* Cu3PS4 [Pmn21]: r2SCAN a-axis length 7.221 Å, lattice parameter b 6.291 Å, c 6.038 Å; vs experiment: a = 7.289, b = 6.334, c = 6.083 Å (single crystal, 296 K, single-crystal XRD, on the paper's own axes)
* Cd$_{2}$ZnS$_{3}$ [P6$_{3}$mc], Al$_{Zn}$ center, site fraction 1/6: r2SCAN substitutional energy 0.61 eV
* BeCdSSe [P3m1], (11-20) surface, 9.5 Å film: HSE06 E$_{vac}$ − E$_{VBM}$ 5.92 eV
* NbMo$_{2}$(001) [I4/mmm], 9.5 Å slab: optPBE-vdW E$_{surf}$ 3.70 J m-2
* Cu2Mo2O7 [P-1]: PBEsol volume per atom 12.1 Å³ per atom
* TaPt$_{2}$ [Pnma]: SevenNet-0 (machine-learned potential) formation energy -0.74 eV per atom
* sodium hydrogen sulfide (NaHS) [R3m], (11$\bar{2}$0)-oriented surface, 19.9 Å slab: r2SCAN+D4 E$_{surf}$ 0.35 J m-2
* Ti$_{3}$MoSi$_{4}$ [Cmc2$_{1}$]: MACE-MPA-0 (machine-learned potential) bulk elastic modulus 150 GPa